r2SCAN predicts that a neutral missing O atom (site 3 of 3) in beta-lithium arsenate (32-atom cell, chemical potentials of the pure elements) has a formation energy of 3.44 eV.

PBEsol gives the (11-20) surface plane of InAlSb$_2$ (space group P3m1) (slab thickness = 8.9 Å) an ionization energy of 4.92 eV.

As measured, ZrCl2 (R3m) has a = 3.382, c = 19.378 Å (3-layer polytype, single crystal, single-crystal X-ray diffraction). PBE+D3(BJ) predicts that 3R-zirconium dichloride has a lattice constant a of 3.368 Å, a lattice constant c of 19.15 Å, a density of 4.293 g/cm³, a mean distance to the nearest neighbour of 2.587 Å and a mean spacing of the layers of 6.384 Å.

PBE0@PBE predicts that the (110) surface plane of HfSnS$_4$ (space group Imma) (slab thickness = 5.1 Å) has a calculated smallest direct gap of 3.027 eV.

LDA predicts that a P-for-S substitution in Ti$_2$SeS (space group Pmm2) (biaxial ε$_∥$ = +1.2% in (010) ∥ {11-20}_hex of the parent lattice, 1 of every 8) has a density of states within about 0.4 eV of the Fermi level of 0.393 states/eV per atom.

PBEsol predicts that a neutral missing Al atom in GaAlP$_2$ (space group P-4m2) (32-atom cell, chemical potentials of the pure elements) has a formation energy of 4.97 eV.

PBE predicts that Pb4SSe2Te (space group Pmmm) has a formation energy of -0.50 eV per atom.

r2SCAN gives a P-for-S substitution (site 1 of 2) in 4H-zinc sulfide (25% P substitution) a lattice constant a of 3.758 Å, a lattice constant c of 12.79 Å, a mean distance from the doped site to its 4 nearest neighbours of 2.369 Å and a change in volume per atom of 0.006 %.